DFT results

r²SCAN predicts that CuMn2Te4 (space group Fd-3m) has an intermediate principal plasma energy normalized to the largest of 1, a solar-weighted absorptance of a planar surface of 52 %, a luminous transmittance in daylight (10 nm film) of 49 %, a localised surface plasmon Q factor (−ε_1/ε_2) for 532 nm light of 0.00, a reflectivity at 532 nm of 29 % and a polarised reflectance contrast ΔR at 532 nm of 0 points.

r²SCAN predicts that CaZn2Se3 (space group Cc) has a bulk elastic modulus of 49 GPa.

r²SCAN predicts that Pt7Sn (space group Fm-3m) has a modulus of rigidity (G) of 49 GPa and an E-modulus of 137 GPa.

r²SCAN+rVV10 gives Rb2PO3 (space group C2/m) a volume per atom of 19.6 A^3/atom.

r²SCAN+rVV10 gives Ta3W2 (space group I4/mmm) a bulk elastic modulus of 246 GPa. Experiment gives Ta0.6W0.4 (alloy, Im-3m) a bulk modulus of 237.9 GPa (298 K, ultrasonic pulse superposition).

r²SCAN gives Zr11VO24 (space group P1) (remark: the magnetic order is undecided) a net spin moment of 0.03 Bohr magnetons per atom.

Boltzmann equation in the hybrid HSE06+D3 predicts that Sb8Te9 (space group R-3m) (remark: without scattering by electrons) has an average lattice thermal conductivity at room temperature from the Boltzmann transport equation (HSE06) of 1.96 W/(m K).

r²SCAN gives ZrNb3C4 (space group I4/mmm) a volume per atom of 11.7 A^3/atom.

HSE06 predicts that pyroxene-type BiGaO3 has a κ_lat (a axis, 300 K, HSE06 BTE) of 4.26 W/(m K), a bb component of the lattice thermal conductivity tensor at room temperature (BTE with HSE06 force constants) of 2.74 W/(m K), a BTE-predicted c-direction phonon thermal conductivity κ_ph at room temperature in HSE06 of 1.66 W/(m K), a thermal-conductivity-weighted median phonon mean free path at room temperature from HSE06 BTE calculations of 10.9 nm, a directionally averaged lattice thermal conductivity κ_L of the isotopically pure crystal at room temperature from the HSE06 phonon BTE of 2.90 W/(m K) and a 4-phonon scattering normalised by total scattering for heat-transporting modes at room temperature (phonon Boltzmann equation, HSE06 hybrid DFT) of 13.8 %.

Boltzmann equation in r²SCAN, with Zn's mass set to 24.3 predicts that Sr2ZnSi2O7 (space group P-42_1m) (temperature: 300, mass of: Zn, mass: 24.3) has a relative coherence contribution to the lattice thermal conductivity at room temperature (BTE, r2SCAN, one element's mass changed) of 18.95 %, a Γ_4ph/Γ_total of heat-carrying phonons at room temperature (r2SCAN, BTE, mass of one element changed) of 9.7 %, a phonon MFP at 50% κ_L accumulation at room temperature from the r2SCAN BTE with the atomic mass of one element modified of 28.7 nm, a κ_ph,a (300 K, r2SCAN BTE, modified mass for one atomic species) of 2.73 W/(m K), a b-axis lattice thermal conductivity at room temperature (BTE, r2SCAN) with the atomic mass of one element changed of 2.73 W/(m K) and a κ_ph ∥ c (300 K, phonon BTE, DFT-r2SCAN, modified mass for one element) of 2.09 W/(m K).

PBEsol predicts that CaAl2Ge2 (space group P-3m1) has a mass density of 3.76 g/cc, a ΔE vs. competing phases of -87 meV atom⁻¹ and a N(E_F) of 0.13 per eV per atom.

r²SCAN+rVV10 with independent particles and r²SCAN+rVV10's gap gives KAlSb4 (space group Pnma) (gap: own, wavelength: 589, thickness: 500) a polarization anisotropy of the absorption onset of 0.57 eV, a linear absorption coefficient at a wavelength of 589 nm of 18.89 per μm, a maximum theoretical power conversion efficiency (PCE) of a solar absorber layer 500 nm thick of 12.8 % and a high-frequency dielectric constant ε_∞ in the independent-particle approximation of 12.52.

r²SCAN predicts that elpasolite Cs2NaInCl6 has a maximum acousto-optic figure of merit M_2 for longitudinal waves of 9.55 10⁻¹⁵ s³/kg, a maximum n⁷p²/(ρv) for Brillouin scattering of 131.2 10⁻⁹ m² s/kg, a dn_avg/dP of 20.19 10⁻³ per GPa and a highest photoelastic stress coefficient of 6.58 per TPa.

r²SCAN predicts that B2CS (space group I-42d) has an optical dielectric constant calculated with r2SCAN of 7.43.

r²SCAN predicts that ScZr5N4 (space group C2/m) has a volume per atom of 14.5 A^3/atom.

r²SCAN+rVV10 gives Li2SiS3 (space group Cmc2_1) a modulus of rigidity (G) of 19 GPa and an E-modulus of 49 GPa.

DD-r²SCANH with spin-orbit coupling gives benitoite-type BaSi4O9 a computed E_g of 8.27 eV.

r²SCAN+rVV10 gives a (11-22) slab of Sc3Tc (space group P6_3/mmc) (remark: perhaps lowered by a distortion) a surface energy per unit area of 1.37 J m⁻².

r²SCAN, harmonic gives Zr6Co2N (space group P2_1/c) an ω_max (r2SCAN) of 501 cm^-1, a r2SCAN minimum phonon frequency ω_min over cell-doubling modes (< 0 if imaginary) of 49 cm^-1, a ratio of the frequencies just above and just below the lowest phonon gap in r2SCAN (1 for a gapless spectrum) of 1.76 and a r2SCAN harmonic volumetric specific heat at 298 K of 2.109 MJ/(m³·K).

derived from AMSET without the carriers' screening of phonons (r²SCAN's bands fitted to HSE06's, with spin-orbit coupling), and from the phonons' Boltzmann equation (r²SCAN) predicts that ε-Ag2V4O11 (space group C2/m) has a ZT_max (n-type, T = 900 K, κ_ph scaled from 300 K) of 0.246.

r²SCAN gives CuZn2AlTe4 (space group I-4) an E_f of -0.50 eV per atom.

phonons at Γ and the response to a field (r²SCAN) gives Ba2YInTe5 (space group Cmc2_1) a static dielectric constant used in AMSET of 14.3 and a ħω_po of 16 meV.

HSE06 gives Mn2InCr3Se8 (space group R-3m) a computed E_g of 0.96 eV.

r²SCAN predicts that the (100) surface of Cu2SiS3 (space group Cmc21) has a surface energy per unit area of 0.26 J m⁻².